Calculated properties

Compound, Symmetry, Case, Theory, Result, expt.
KNiO6I, P312, +2.4% uniaxial strain along [0001], r2SCAN, onset of strong absorption (10 per μm) 1.939 eV; refractive index at 589 nm 3.102; extinction coefficient at 193 nm 0.614, -
tetragonal Ti2Cu3, P4/nmm, under biaxial strain of +3.6% in the (001) plane, AM05, density of states within about 0.2 eV of the Fermi level 0.542 states/eV per atom; spin polarisation near the Fermi level 0.31 %; largest spin moment on one atom 0.205 μB, -
orthorhombic Lu2Cu2SrPbS6, Amm2, -, HSE06, theoretical smallest direct gap 2.696 eV, -
monoclinic Ge3As2Sb, C2/m, under biaxial strain of +3% in the (001) plane, HSE06+D3, longest distance from Ge to its first shell of neighbours 2.655 Å, -
tetragonal UNi2Ge2, I4/mmm, under biaxial strain of +1% in the (100) plane, LDA, theoretical band gap 0.00 eV, "unstrained UNi2Ge2 (ThCr2Si2 type, I4/mmm): band gap = 0 eV (a metal, no gap)"
monoclinic ZrSeTe, P2_1/m, -, rev-vdW-DF2, density of states within about 0.2 eV of the Fermi level 0.205 states/eV per atom, -
tetragonal ZnTe, P4_2/mnm, -, PET-OMat-S (machine-learned potential), volume 31.2 Å³/atom, ZnTe (F-43m): volume = 28.22 Å³/atom (diffraction)
monoclinic CBr3F3Si, C2/m, lattice fixed to that of CCl3F3Si, r²SCAN+SOC, hole mass (harmonic mean over directions) 1.732 m_e, -
trigonal Ga2SeS, P-3m1, -, r²SCAN+D3(BJ), volume 23.0 Å³/atom, -
Zr2ReTe6, C2/m, -, LDA, density of states within about 0.2 eV of the Fermi level 0.794 states/eV per atom, -
monoclinic AgZnBi, C2/m, under biaxial strain of -1.2% in the (010) plane, PET-OMat-S (machine-learned potential), "energy relative to the unstrained cell 1.333 meV/atom; mean in-plane stress, positive in tension -0.816 GPa", -
cubic Ti2Ru6C, Fm-3m, -, PBEsol, volume 13.0 Å³/atom, -